{"compound": "Sc-Ru-Pd-Zn compound Sc4RuPd2Zn", "space_group": "R-3m", "method": "DFT (PBEsol)", "electronic DOS in a window of about ±0.2 eV centered on the Fermi energy [states/eV per atom]": 0.565, "Hill-averaged shear modulus GH [GPa]": 48.85, "VRH-averaged elastic modulus E [GPa]": 128.8, "single-crystal elastic constant C11 [GPa]": 184.2, "single-crystal elastic constant C12 [GPa]": 90.66, "single-crystal elastic constant C13 [GPa]": 80.87}
{"compound": "Hf4MgN2S", "space_group": "P-6m2", "method": "MS0", "electronic DOS in a window of about ±0.2 eV centered on the Fermi energy [states/eV per atom]": 0.357}
{"compound": "Pt-Ag compound PtAg5", "space_group": "C2/m", "method": "DFT (PBEsol)", "electronic DOS in a window of about ±0.2 eV centered on the Fermi energy [states/eV per atom]": 0.333}
{"compound": "Co-Pt compound CoPt", "space_group": "Pnma", "lab value": "CoPt (P4/mmm): ordered moment 1.7 μB (powder, for Co, neutron diffraction); CoPt (phase not stated): Young's modulus 196.13 GPa (tempered after quenching, partly ordered)", "method": "r2SCAN meta-GGA", "electronic DOS in a window of about ±0.2 eV centered on the Fermi energy [states/eV per atom]": 0.626, "spin polarization near EF [%]": -57.59, "Hill-averaged shear modulus GH [GPa]": 76.01, "VRH-averaged elastic modulus E [GPa]": 205.7, "largest atomic spin magnetic moment [μB]": 2.157, "ν_VRH": 0.353}
{"compound": "elemental bromine", "space_group": "I4/mmm", "method": "DFT-LDA", "electronic DOS in a window of about ±0.2 eV centered on the Fermi energy [states/eV per atom]": 0.393, "average electron speed at the Fermi level [10⁵ m/s]": 13.62}
{"compound": "Co-Cu-Ag compound CoCu4Ag4", "space_group": "I4/mmm", "method": "SOGGA11", "remark": "not the ground state", "electronic DOS in a window of about ±0.2 eV centered on the Fermi energy [states/eV per atom]": 0.745, "spin polarization near EF [%]": -60.36, "largest atomic spin magnetic moment [μB]": 1.525}
{"compound": "Co-Pd compound CoPd5", "space_group": "Cmmm", "method": "DFT-LDA", "electronic DOS in a window of about ±0.2 eV centered on the Fermi energy [states/eV per atom]": 1.524, "spin polarization near EF [%]": -53.27, "largest atomic spin magnetic moment [μB]": 2.074}
{"compound": "BaYCu2Ge2", "space_group": "P-3m1", "method": "r2SCAN meta-GGA", "electronic DOS in a window of about ±0.2 eV centered on the Fermi energy [states/eV per atom]": 0.446}
{"compound": "Sr-Au-Ga compound SrAu2Ga2", "space_group": "P4/nmm", "method": "HSEsol+SOC", "electronic DOS in a window of about ±0.2 eV centered on the Fermi energy [states/eV per atom]": 0.351}
{"compound": "Fe-Pd-Pt-Ni compound FePd2PtNi4", "space_group": "Pmmm", "system": "using the FeCo2PtNi4 cell parameters", "method": "r2SCAN+rVV10", "electronic DOS in a window of about ±0.2 eV centered on the Fermi energy [states/eV per atom]": 0.875, "spin polarization near EF [%]": -63.34, "largest atomic spin magnetic moment [μB]": 3.186}
{"compound": "K2BaPtO4 (potassium barium platinum oxide)", "space_group": "I-4m2", "system": "-2% equibiaxial strain in (001)", "method": "DFT (PBEsol)", "electronic DOS in a window of about ±0.2 eV centered on the Fermi energy [states/eV per atom]": 1.351, "E_strained − E_unstrained [meV per atom]": 8.589, "avg. in-plane stress (+ = tension) [GPa]": -4.245}
{"compound": "Hf-Sc-Ir compound HfScIr2", "space_group": "Fm-3m", "method": "AM05", "electronic DOS in a window of about ±0.2 eV centered on the Fermi energy [states/eV per atom]": 0.776, "average electron speed at the Fermi level [10⁵ m/s]": 4.931}
{"compound": "Ir-Pt-Al compound Ir3Pt2Al5", "space_group": "P4/mmm", "system": "-1% equibiaxial strain in (001)", "method": "SCAN", "electronic DOS in a window of about ±0.2 eV centered on the Fermi energy [states/eV per atom]": 0.243}
{"compound": "Ru7Al", "space_group": "Fm-3m", "method": "N12", "remark": "doubtful", "electronic DOS in a window of about ±0.2 eV centered on the Fermi energy [states/eV per atom]": 1.196}
{"compound": "HfPd2In", "space_group": "P4/mmm", "method": "r2SCAN+SOC", "electronic DOS in a window of about ±0.2 eV centered on the Fermi energy [states/eV per atom]": 0.462, "average electron speed at the Fermi level [10⁵ m/s]": 4.359}
{"compound": "Nb-Au compound Nb3Au2", "space_group": "I4/mmm", "system": "+3% [001] uniaxial strain", "method": "LAK", "electronic DOS in a window of about ±0.2 eV centered on the Fermi energy [states/eV per atom]": 0.683}
{"compound": "Y2Sc2BiSe3 (yttrium scandium bismuth selenide)", "space_group": "Cmmm", "method": "WC", "electronic DOS in a window of about ±0.2 eV centered on the Fermi energy [states/eV per atom]": 0.505}
{"compound": "Ru-Ag-Cu compound Ru2AgCu5", "space_group": "P3m1", "system": "-3% [0001] uniaxial strain", "method": "vdW-DF-cx", "electronic DOS in a window of about ±0.2 eV centered on the Fermi energy [states/eV per atom]": 0.810}
{"compound": "Si7C", "space_group": "Pm", "method": "r2SCAN meta-GGA", "electronic DOS in a window of about ±0.2 eV centered on the Fermi energy [states/eV per atom]": 0.051}
{"compound": "Ni-Mg compound Ni7Mg", "space_group": "Fm-3m", "method": "r2SCAN meta-GGA", "electronic DOS in a window of about ±0.2 eV centered on the Fermi energy [states/eV per atom]": 0.969, "spin polarization near EF [%]": -66.66, "largest atomic spin magnetic moment [μB]": 0.754}
{"compound": "ScCu3P2 (scandium copper phosphide)", "space_group": "P-3m1", "method": "rev-vdW-DF2", "electronic DOS in a window of about ±0.2 eV centered on the Fermi energy [states/eV per atom]": 0.099}
{"compound": "ruthenia", "space_group": "P42/mnm", "method": "r2SCAN+rVV10", "electronic DOS in a window of about ±0.2 eV centered on the Fermi energy [states/eV per atom]": 0.510}
{"compound": "V4TiC5 (vanadium titanium carbide)", "space_group": "R-3m", "system": "+2% biaxial (0001) strain at constant perpendicular cell length", "method": "DFT (PBEsol)", "electronic DOS in a window of about ±0.2 eV centered on the Fermi energy [states/eV per atom]": 0.423, "E_strained − E_unstrained [meV per atom]": 16.34, "avg. in-plane stress (+ = tension) [GPa]": 13.97}
{"compound": "Ta2Nb2C5 (tantalum niobium carbide)", "space_group": "Cm", "system": "+2.4% biaxial (001) strain at constant perpendicular cell length", "method": "DFT (PBEsol)", "electronic DOS in a window of about ±0.2 eV centered on the Fermi energy [states/eV per atom]": 0.419, "E_strained − E_unstrained [meV per atom]": 25.05, "avg. in-plane stress (+ = tension) [GPa]": 14.15}
{"compound": "Hf-Ni-Ga compound HfNiGa", "space_group": "P-62m", "system": "+3% biaxial (0001) strain at constant perpendicular cell length", "method": "rev-vdW-DF2", "electronic DOS in a window of about ±0.2 eV centered on the Fermi energy [states/eV per atom]": 0.376}
{"compound": "Pu-Ga compound PuGa2", "space_group": "P6/mmm", "method": "PBEsol+SOC", "electronic DOS in a window of about ±0.2 eV centered on the Fermi energy [states/eV per atom]": 1.974, "largest atomic spin magnetic moment [μB]": 4.710, "maximum absolute local orbital moment [μB]": 2.294}
{"compound": "Sc-Au-Cd compound Sc2Au2Cd3", "space_group": "R-3m", "system": "-1.2% equibiaxial strain in (0001)", "method": "AM05", "electronic DOS in a window of about ±0.2 eV centered on the Fermi energy [states/eV per atom]": 0.475}
{"compound": "cubic LaCuO3", "method": "rSCAN", "electronic DOS in a window of about ±0.2 eV centered on the Fermi energy [states/eV per atom]": 0.215}
{"compound": "Ga2GeN", "space_group": "P63/mmc", "system": "at 9 GPa", "method": "DFT-LDA", "electronic DOS in a window of about ±0.2 eV centered on the Fermi energy [states/eV per atom]": 0.327}
{"compound": "Ti3GaC (titanium gallium carbide)", "space_group": "Pm-3m", "method": "MS-B86bl", "electronic DOS in a window of about ±0.2 eV centered on the Fermi energy [states/eV per atom]": 0.598}
{"compound": "Co-Cu-Ni compound Co3CuNi4", "space_group": "Cm", "method": "r2SCAN meta-GGA", "electronic DOS in a window of about ±0.2 eV centered on the Fermi energy [states/eV per atom]": 0.909, "spin polarization near EF [%]": -69.64, "largest atomic spin magnetic moment [μB]": 1.974}
{"compound": "Ni-Pt-Bi compound NiPtBi3", "space_group": "P21/m", "method": "DFT-LDA", "electronic DOS in a window of about ±0.2 eV centered on the Fermi energy [states/eV per atom]": 0.512}